DFT results

- zincblende ZnTe: PET-OMat-S (machine-learned potential) V/N 29.5 A^3/atom [experiment: volume 28.22 Å³/atom (diffraction)]
- PbZrO<sub>3</sub> (space group I4/m): PET-OMat-S (machine-learned potential) V/N 18.1 A^3/atom [experiment: PbZrO3 (Pbam): volume 14.25 Å³/atom (300 K, diffraction)]
- Nb<sub>2</sub>CN (space group P4/mmm): DFT-LDA V/N 10.6 A^3/atom
- Fe<sub>3</sub>Ni<sub>2</sub> (space group P4/mmm), under biaxial strain of -1% in the (001) plane: EAM (force field) (remark: doubtful: it relaxed to a cell whose proportions differ from the given one's by over 8%) V/N 10.5 A^3/atom
- Cs2NaInF6 (space group Fm-3m): r2SCAN meta-GGA V/N 17.5 A^3/atom [experiment: volume 17.65 Å³/atom (diffraction)]
- ordered CoGa<sub>0.5</sub>Al<sub>0.5</sub> (space group P4/mmm): DFT (PBEsol) V/N 11.3 A^3/atom
- Sn<sub>3</sub>Bi<sub>2</sub> (space group Pn-3m): MACE-MPA-0 (machine-learned potential) V/N 39.6 A^3/atom
- Ni<sub>3</sub>Fe (space group R-3m), under biaxial strain of -2% in the (0001) plane: DFT (PBEsol) V/N 10.3 A^3/atom [experiment: unstrained Ni3Fe (Pm-3m): volume 11.14 Å³/atom (diffraction)]
- MnPdCoNi<sub>5</sub> (space group Pmm2): PET-OMat-S (machine-learned potential) V/N 11.6 A^3/atom
- fluorite-type LuH2 (space group Fm-3m), -2% biaxial strain in the (001) plane: r2SCAN meta-GGA V/N 10.2 A^3/atom [experiment: unstrained LuH2 (Fm-3m): volume 10.62 Å³/atom (diffraction)]
- W3MoSe6Te2 (space group Pm): rev-vdW-DF2 V/N 21.9 A^3/atom
- KPb<sub>2</sub>AsF<sub>2</sub> (space group P-6m2), at a pressure of 2 GPa: DFT (PBEsol) V/N 21.9 A^3/atom
- La<sub>2</sub>PbS<sub>4</sub> (space group I-42d), -3% [110] uniaxial strain: DFT (PBE) V/N 24.3 A^3/atom
- SnSiO4 (space group Pmn21), -1% biaxial strain in the (001) plane: DFT (PBE) V/N 10.1 A^3/atom
- Fe<sub>3</sub>CoNi<sub>8</sub> (space group P2/m): DFT-LDA V/N 10.2 A^3/atom
- Hf<sub>2</sub>ZrTi<sub>2</sub>N<sub>5</sub> (space group R3m), under biaxial strain of -0.75% in the (0001) plane: PET-OMat-S (machine-learned potential) V/N 10.9 A^3/atom
- gamma-TiAl (space group P4/mmm), +2.4% biaxial strain in the (100) plane: r2SCAN meta-GGA V/N 16.6 A^3/atom
- tetragonal BaHf₂O₆Sr (space group P4/mmm), [110] axis strained uniaxially by -0.5%: DFT-LDA V/N 13.7 A^3/atom
- monoclinic BaBiO3 (space group C2/m), +1.2% biaxial strain in the (010) plane: MACE-MPA-0 (machine-learned potential) V/N 17.4 A^3/atom [experiment: unstrained BaBiO3 (C2/m): volume 16.42 Å³/atom (diffraction)]
- ordered W<sub>0.25</sub>Mo<sub>0.75</sub>Te<sub>2</sub> (space group P-6m2): rev-vdW-DF2 V/N 25.4 A^3/atom
- GaTa (space group Cmmm), -1.5% [010] uniaxial strain: DFT (PBE) V/N 16.7 A^3/atom
- WTiSe<sub>2</sub>Te<sub>2</sub> (space group P-6m2): r²SCAN+D3(BJ) V/N 23.6 A^3/atom
- ZrNbNi<sub>2</sub> (space group Pm), -1.2% [010] uniaxial strain: r2SCAN meta-GGA V/N 15.4 A^3/atom
- TiCoCu<sub>2</sub> (space group P4mm), at a pressure of 1.5 GPa: EAM (force field) (remark: doubtful: it relaxed to a cell whose proportions differ from the given one's by over 8%) V/N 13.0 A^3/atom